Calculated properties

## CdP2 (Pna21), at 2 GPa
PBEsol results
volume per atom: 22.1 Å3/atom
observed: CdP2 (Pna21) at ambient pressure: volume 23.07 Å³/atom (diffraction)

## tetragonal Pd2CaGeSi (#129)
r2SCAN+rVV10 results
volume per atom: 18.0 Å3/atom